Calculated properties

Ag2MnSnS4 (I-42m) by MACE-MPA-0 (machine-learned potential) (remark: without LO-TO splitting) => maximum zone-center phonon frequency (no LO-TO splitting) 298 1/cm
NbFeSb (F-43m) by r2SCAN (remark: without LO-TO splitting) => maximum zone-center phonon frequency (no LO-TO splitting) 266 1/cm
hexagonal CsMgCl3 (P63/mmc), -4.5% biaxial strain in the (0001) plane, other dimensions held by PET-OMAD-S (machine-learned potential) (remark: without LO-TO splitting) => maximum zone-center phonon frequency (no LO-TO splitting) 392 1/cm
tetragonal Ge$_{3}$Si (P$\bar{4}$m2, #115), +4.5% shear strain between [100] and [001] by GFN1-xTB (tight binding) (remark: without LO-TO splitting) => maximum zone-center phonon frequency (no LO-TO splitting) 329 1/cm
cubic boron antimonide (BSb) (F$\bar{4}$3m, #216) by PBEsol (remark: without LO-TO splitting) => maximum zone-center phonon frequency (no LO-TO splitting) 595 1/cm
rhombohedral Ba$_{2}$LaSbO$_{6}$ (R$\bar{3}$, #148), +2% biaxial strain in the (0001) plane by PBE (remark: without LO-TO splitting) => maximum zone-center phonon frequency (no LO-TO splitting) 647 1/cm
δ-AuSn by PW91 (remark: without LO-TO splitting) => maximum zone-center phonon frequency (no LO-TO splitting) 155 1/cm
trigonal In$_{2}$NP (P3m1, #156) by PET-MAD-S 1.6 (machine-learned potential) (remark: without LO-TO splitting) => maximum zone-center phonon frequency (no LO-TO splitting) 501 1/cm
PbSrHf2O6 (Fm-3m) by LDA (remark: without LO-TO splitting) => maximum zone-center phonon frequency (no LO-TO splitting) 891 1/cm
trigonal PtCuAl$_{3}$ (P3m1, #156) by PET-OMat-S (machine-learned potential) (remark: without LO-TO splitting) => maximum zone-center phonon frequency (no LO-TO splitting) 353 1/cm
CuZnO2 (P3m1) by SevenNet-l3i5 (machine-learned potential) (remark: without LO-TO splitting) => maximum zone-center phonon frequency (no LO-TO splitting) 413 1/cm
rhombohedral In$_{7}$P$_{6}$As (R3m, #160) by PET-OMat-S (machine-learned potential) (remark: without LO-TO splitting) => maximum zone-center phonon frequency (no LO-TO splitting) 314 1/cm
MgTiO3 (Pm-3m) by PBEsol (remark: without LO-TO splitting) => maximum zone-center phonon frequency (no LO-TO splitting) 642 1/cm [measured: MgTiO3 (R-3): highest zone-centre phonon 714 cm⁻¹ (powder, 293 K, Raman spectroscopy)]
CsCl-type CoTi by EAM (force field) (remark: without LO-TO splitting) => maximum zone-center phonon frequency (no LO-TO splitting) 269 1/cm
CdZnTe2 (P3m1), -1.6% biaxial strain in the (0001) plane by PET-OMat-S (machine-learned potential) (remark: without LO-TO splitting) => maximum zone-center phonon frequency (no LO-TO splitting) 166 1/cm
rhombohedral TlAlSSe (R3m, #160), +2.25% biaxial strain in the (0001) plane by PBEsol (remark: without LO-TO splitting) => maximum zone-center phonon frequency (no LO-TO splitting) 344 1/cm
CrVPt2Cd2 (R3m) by PET-OMat-S (machine-learned potential) (remark: not the ground state; without LO-TO splitting) => maximum zone-center phonon frequency (no LO-TO splitting) 191 1/cm
orthorhombic WNbO$_{4}$ (Cmmm, #65), +4.5% biaxial strain in the (001) plane by PET-MAD-S 1.6 (machine-learned potential) (remark: without LO-TO splitting) => maximum zone-center phonon frequency (no LO-TO splitting) 600 1/cm
ferroelectric sodium nitrite, -0.8% uniaxial strain along [001] by MACE-MPA-0+D3(BJ) (machine-learned potential) (remark: without LO-TO splitting) => maximum zone-center phonon frequency (no LO-TO splitting) 1329 1/cm [measured: unstrained NaNO2 (ferroelectric, Imm2): highest zone-centre phonon 1320 cm⁻¹ (298 K, A1 internal mode nu1, only TO modes listed)]
monoclinic In$_{2}$Ga$_{8}$As$_{5}$Sb$_{5}$ (Cm, #8) by PET-OMat-S (machine-learned potential) (remark: without LO-TO splitting) => maximum zone-center phonon frequency (no LO-TO splitting) 240 1/cm
tetragonal copper gallium sulfide (CuGaS$_{2}$) (P4/mmm, #123), +3% uniaxial strain along [001], other dimensions held by PBEsol (remark: without LO-TO splitting) => maximum zone-center phonon frequency (no LO-TO splitting) 277 1/cm [measured: unstrained CuGaS2 (chalcopyrite, I-42d): highest zone-centre phonon 372 cm⁻¹ (Raman spectroscopy)]
trigonal lithium indium telluride (LiInTe$_{2}$) (P3m1, #156), +1.5% biaxial strain in the (0001) plane by PW91 (remark: without LO-TO splitting) => maximum zone-center phonon frequency (no LO-TO splitting) 317 1/cm
HgMg2Se3 (P-3m1), on the lattice of PbMg2Se3 by PET-OMat-S (machine-learned potential) (remark: without LO-TO splitting) => maximum zone-center phonon frequency (no LO-TO splitting) 265 1/cm
SnSi2Ge3 (Imm2) by PBEsol (remark: without LO-TO splitting) => maximum zone-center phonon frequency (no LO-TO splitting) 400 1/cm
tetragonal potassium tetrafluorogallate (KGaF$_{4}$) (I$\bar{4}$m2, #119) by PBE (remark: without LO-TO splitting) => maximum zone-center phonon frequency (no LO-TO splitting) 590 1/cm
hexagonal chromium disilicide by LDA (remark: without LO-TO splitting) => maximum zone-center phonon frequency (no LO-TO splitting) 486 1/cm [measured: highest zone-centre phonon 456 cm⁻¹ (single crystal, 295 K, circularly polarised Raman)]
α-tin by PBE (remark: without LO-TO splitting) => maximum zone-center phonon frequency (no LO-TO splitting) 174 1/cm [measured: Sn (diamond cubic (alpha-Sn), Fd-3m): highest zone-centre phonon 198 cm⁻¹ (film, 300 K, Raman spectroscopy)]
trigonal GaAlAsSb (P3m1, #156), +1.6% uniaxial strain along [0001] by PET-OMAD-S (machine-learned potential) (remark: without LO-TO splitting) => maximum zone-center phonon frequency (no LO-TO splitting) 317 1/cm
α-zirconium (P6$_{3}$/mmc, #194), -2.4% biaxial strain in the (0001) plane by r2SCAN (remark: without LO-TO splitting) => maximum zone-center phonon frequency (no LO-TO splitting) 157 1/cm
hcp rhenium (P6$_{3}$/mmc, #194), +1.6% uniaxial strain along [1-100] by PBEsol (remark: without LO-TO splitting) => maximum zone-center phonon frequency (no LO-TO splitting) 116 1/cm
wurtzite cadmium selenide (P6$_{3}$mc, #186), -1.2% biaxial strain in the (0001) plane by PET-OMAD-S (machine-learned potential) (remark: without LO-TO splitting) => maximum zone-center phonon frequency (no LO-TO splitting) 186 1/cm
KNbSe2 (P63/mmc), -1% biaxial strain in the (0001) plane by PBE (remark: without LO-TO splitting) => maximum zone-center phonon frequency (no LO-TO splitting) 301 1/cm